Computed values

formula  symmetry  expt.  theory  remark  E_f [eV per atom]
CdHg2S3  Imm2  -  HSE  -  -0.43
NaLi3PtO4  Cm  -  GGA-PBEsol  -  -1.37
ZrTiCo2Ni12  I4/mmm  -  GGA-PBEsol  -  -0.18
ZnHg7Se2Te4S2  P1  -  SevenNet-l3i5+D3(BJ) (machine-learned potential)  -  -0.18
V2W2B3C  Cm  -  PET-OMAD-S (machine-learned potential)  -  -0.50
Na2ZnPH  P21/m  -  vdW-DF3-opt1  doubtful: it includes the strain energy of another functional's geometry  -0.35
PbSbO2Cl  Cmcm  -  HSE  -  -1.28
La6Sn3N2  I4/mmm  -  r²SCAN  -  -1.19
Ag5Al  P-3m1  -  r2SCAN+SOC  doubtful: it includes the strain energy of another functional's geometry  -0.01
CuGa3AsPTe2  I212121  -  rVV10  doubtful: it includes the strain energy of another functional's geometry  -0.26
Mg3Pd3Ga2  Cmcm  -  r2SCAN-L  doubtful: it includes the strain energy of another functional's geometry  -0.53
Lu2SiO5  P21/c  -  vdW-DF  doubtful: it includes the strain energy of another functional's geometry  -3.43
LaScPtNiZn4  Amm2  -  GGA-PBEsol  -  -0.48
PtCu3  I4/mmm  PtCu3 (Pm-3m): formation enthalpy = -43.2 kJ/mol, or -0.112 eV per atom  HSE  doubtful: it includes the strain energy of another functional's geometry  -0.16
MoPt3  P63/mmc  -  LDA  -  -0.27
Ti3FeAl3Si2  P-62m  -  MACE-MPA-0 (machine-learned potential)  -  -0.56
BaRuV2O8  P-3m1  -  r2SCAN+D3(BJ)-ATM  doubtful: it includes the strain energy of another functional's geometry  -2.39
Au3In4Bi3  P3m1  -  PET-MAD-S 1.6 (machine-learned potential)  -  -0.07
Ba4Ta2O9  P63/m  -  r2SCAN+rVV10  -  -3.28
SrSb2O6  C2/m  -  GGA-PBEsol  -  -1.89
CaZn3In4N4  I4mm  -  PET-OMAD-S (machine-learned potential)  doubtful: it relaxed to a cell whose proportions differ from the given one's by over 8%  0.14
BaLaAgS3  P21/m  -  HSE  -  -1.85
ZrPdGe  Pnma  -  GGA-PBEsol  -  -0.98
Si6CGe5  C2  -  SevenNet-0 (machine-learned potential)  -  0.10
Ti4FeNi  Cmmm  -  GGA-PBEsol  -  -0.28
CaZrAsPO8  Cm  -  BEEF-vdW  -  -2.52
Hf3Zr5C2N2  C2  -  MACE-MPA-0 (machine-learned potential)  -  -0.94
Hf4Cu3AgGe8  I-42m  -  GAM  doubtful: it includes the strain energy of another functional's geometry  -0.27
beta-Mn-type Mo3Al2C  -  -  OFR2  doubtful: it includes the strain energy of another functional's geometry  -0.22
TaPtSi  Pnma  -  SevenNet-0 (machine-learned potential)  -  -0.76
AgCo2NiF8  Cmmm  -  r2SCAN+rVV10  not the ground state  -2.04
Zn3SSe2  Cc  -  r²SCAN  -  -0.89